Computed values

## TaNi$_4$ [R$\bar{3}$m]
r²SCAN+rVV10 results
volume: 12.2 Å³/atom

## Zr$_2$Ti$_2$MoC$_4$ [Cm], (001) plane strained biaxially by -3%
PBEsol results
volume: 11.7 Å³/atom

## SrNiPb$_2$ [Cmcm], pressurized to 1.5 GPa
PET-OMAD-S (machine-learned potential) results
volume: 25.4 Å³/atom

## Mg2SbN3 [C2/c]
PBEsol results
volume: 12.7 Å³/atom

## CoAu2Sn2 [P3m1]
PBEsol results
volume: 19.0 Å³/atom

## NbIr$_2$Co [P4/mmm]
PBEsol results
volume: 13.7 Å³/atom

## Ta$_3$W$_{13}$ [Amm2], pressurized to 7.5 GPa
EAM (force field) results
volume: 15.8 Å³/atom

## Rh$_3$Ir$_5$ [I$\bar{4}$m2]
r²SCAN results
volume: 14.1 Å³/atom

## Ir3Sn4 [C2/m], -3.6% uniaxial strain along [100]
r²SCAN results
volume: 19.9 Å³/atom

## Cr$_3$Ni [Pm$\bar{3}$n], (001) plane strained biaxially by -1%
PET-OMat-S (machine-learned potential) results
volume: 11.2 Å³/atom

## Sc$_3$InAlN$_5$ [R3m]
PET-MAD-S 1.6 (machine-learned potential) results
volume: 10.9 Å³/atom

## D03 Fe$_3$Al, (111) plane strained biaxially by +1%
SCAN+rVV10 results
remark: doubtful
volume: 12.0 Å³/atom

## CoCl2 [P-3m1]
LDA results
volume: 18.2 Å³/atom
measured: CoCl2 (R-3m): volume = 21.09 Å³/atom (diffraction)

## TaVW$_6$ [Cmmm]
PET-OMat-S (machine-learned potential) results
volume: 16.1 Å³/atom

## SnHg4SeTe4 [Imm2]
r²SCAN results
volume: 36.1 Å³/atom

## In$_2$SnBr$_4$ [C2/m]
PET-OMat-S (machine-learned potential) results
volume: 40.1 Å³/atom

## Nb$_4$Co$_3$Ni$_3$Cu$_2$ [Pm], (001) plane strained biaxially by -1.6%
PET-MAD-S 1.6 (machine-learned potential) results
volume: 12.6 Å³/atom

## Ti$_3$VAl$_2$N$_2$ [P3m1]
PBEsol results
volume: 12.5 Å³/atom

## InS [F-43m], at 1.5 GPa
r²SCAN results
volume: 29.5 Å³/atom
measured: InS (Pnnm) at ambient pressure: volume = 23.29 Å³/atom (diffraction)

## Cd$_4$Zn$_2$S$_3$Te$_3$ [Cm], (001) plane strained biaxially by +0.5%
PBEsol results
volume: 27.0 Å³/atom

## CaOF [C2/m]
HSE06 results
volume: 13.2 Å³/atom

## CdHgZn2Se4 [Pm]
Stillinger-Weber (force field) results
volume: 25.2 Å³/atom

## Y$_3$AgO [P4/mbm]
PBEsol results
volume: 20.6 Å³/atom

## gamma-Ca$_2$SiO$_4$
PBEsol results
volume: 13.6 Å³/atom
measured: volume = 13.81 Å³/atom (diffraction)